Computed values

At the MVS level, orthorhombic magnesium sulphate (space group Cmcm, orthorhombic) (pressure: 5 GPa) shows a calculated band gap of 7.41 eV.

At the r2SCAN+SOC level, cubic NiAlGe (space group F-43m, cubic) (+2.4% uniaxial deformation along [110], cell otherwise fixed) shows a density of states within about 0.2 eV of the Fermi level of 0.337 states/eV per atom, a mean Fermi velocity of 8.935 10⁵ m/s, an energy relative to the unstrained cell of 5.493 meV/atom and a uniaxial stress, positive in tension of 5.049 GPa.

According to HSE06, cubic dicobalt silicide (space group Fm-3m, cubic) has a density of states within about 0.2 eV of the Fermi level of 0.504 states/eV per atom, a spin polarisation near the Fermi level of -68.17 % and a largest spin moment on one atom of 0.764 μB.

According to MS2, hexagonal ZrNb2AlC2 (space group P6_3/mmc, hexagonal) has a calculated band gap of 0.00 eV.

At the PET-OMAD-S (machine-learned potential) level, half-Heusler CuMgBi (space group F-43m) (at 3 GPa) (remark: without LO-TO splitting) shows a highest zone-center phonon of 213 cm-1.

According to GGA-PBEsol, tetragonal TiPtNi2 (space group P4/mmm, tetragonal) has a bulk modulus of 233 GPa.

At the GGA-PBEsol level, orthorhombic magnesium tungsten oxide (space group Cmcm, orthorhombic) shows a volume of 13.3 Å³/atom. As measured, MgWO4 (P2/c) has a volume of 10.98 Å³/atom (diffraction).

According to SCAN+rVV10, hexagonal ordered Ba0.5Ca0.5Te (space group P6_3/mmc, hexagonal) has a volume of 37.3 Å³/atom.